{"formula": "O3-NaScO2", "case": "(11-20) surface plane, d_slab = 9.4 Å", "xc": "RPBE", "calculated bandgap [eV]": 3.40}
{"formula": "rutile HfO2", "case": "(110) surface plane, d_slab = 6.9 Å", "experimental value": "bulk HfO2 (P21/c): band gap 5.9 eV", "xc": "DFT-r2SCAN", "calculated bandgap [eV]": 4.55}
{"formula": "Cu2O", "sg": "Pn-3m", "case": "(111) surface plane, d_slab = 9.8 Å", "experimental value": "bulk Cu2O (cuprite, Pn-3m): band gap 2.0 eV", "xc": "DFT-PBEsol", "calculated bandgap [eV]": 0.58}
{"formula": "Pb4TeSe3", "sg": "Pm-3m", "xc": "DFT-HSE06", "calculated bandgap [eV]": 0.82}